First-principles data

Sc3Zn2Ga (space group P4/mmm) by GGA-PBEsol => bulk modulus B 85 GPa
In2Ga2AsSb3 (space group Pmm2) by GGA-PBEsol => lowest zone-center optical phonon frequency (negative if imaginary) 37.20 1/cm
PbBi2S4 (space group R-3m) by r2SCAN+rVV10 (remark: without LO-TO splitting) => ω_max(Γ) 260 1/cm
BaPdP (space group P63/mmc), on the lattice of BaCuP by vdW-DF3-opt2 => DOS within ~0.2 eV of EF 0.683 states/eV per atom
BaCuGe3 (space group I4mm) by LDA (remark: doubtful: it includes the strain energy of another functional's geometry) => formation energy from the elements -0.41 eV per atom
La2SSeH2 (space group P-3m1) by vdW-DF3-opt2 => mean atomic volume 18.6 Å3/atom
Sr2AlTaO6 (space group I4/m) by HLE16 (remark: doubtful) => direction-averaged hole mass mh (harmonic mean) 1.440 m_e
Li3PTe4 (space group P-43m) by GGA-PBEsol (remark: doubtful) => static εr 4.7
HfNbPd4 (space group Pmmm) by LDA (remark: doubtful: it includes the strain energy of another functional's geometry) => formation energy from the elements -0.60 eV per atom
Zr2SnSSe5 (space group P3m1) by GAM => direction-averaged hole mass mh (harmonic mean) 0.301 m_e
Sn5SiN8 (space group Pm) by PET-MAD-S 1.6 (machine-learned potential) => maximum zone-centre phonon frequency ω_max of the modelled cell 908.2 1/cm
CsSrGaCl6 (space group P312) by PBEsol+D3(BJ) => mean atomic volume 32.4 Å3/atom
Ga2AlP3 (space group P3m1) by r²SCAN (remark: without LO-TO splitting) => ω_max(Γ) 469 1/cm
Rb2SeO2F4 (space group I4/mmm) by GGA-PBEsol => mean atomic volume 17.5 Å3/atom
SrBiAs (space group Cmcm) by optB86b-vdW => DOS within ~0.2 eV of EF 0.372 states/eV per atom
LaRh2Li4 (space group I4/mmm) by MACE-MPA-0 (machine-learned potential) (remark: without LO-TO splitting) => ω_max(Γ) 438 1/cm
Ca2CdC3N6 (space group C2/m) by r²SCAN => mean atomic volume 14.1 Å3/atom
BSeF (space group Amm2) by HSE06+D3 => mass density 2.877 g/cc, mean distance to the closest neighbouring atom 1.527 angstrom, cell parameter a 3.173 angstrom, cell parameter along the b axis 6.957 angstrom, lattice parameter c 5.689 angstrom, ⟨dNN⟩ (Se site, 2-fold coordination) 1.954 angstrom
Pb2BiNbO6 (space group P4/mmm) by HSE => DOS within ~0.2 eV of EF 0.124 states/eV per atom
SnPb4Se2Te3 (space group R3m) by PET-MAD-S 1.6 (machine-learned potential) (remark: without LO-TO splitting) => ω_max(Γ) 144 1/cm
LiNbSe3 (space group R3c) by HSE => formation energy from the elements -0.86 eV per atom
rock-salt CdS (space group Fm-3m), -0.5% uniaxial strain along [111] by r²SCAN => mean atomic volume 20.3 Å3/atom; vs lab value: unstrained CdS (F-43m): volume 24.81 Å³/atom (diffraction)
B5N3P2 (space group Cm) by BEEF-vdW (remark: doubtful: it includes the strain energy of another functional's geometry) => formation energy from the elements -0.49 eV per atom
Ru3PtNi2 (space group P3m1) by HSE (remark: doubtful: the cell isn't fully relaxed) => formation energy from the elements 0.00 eV per atom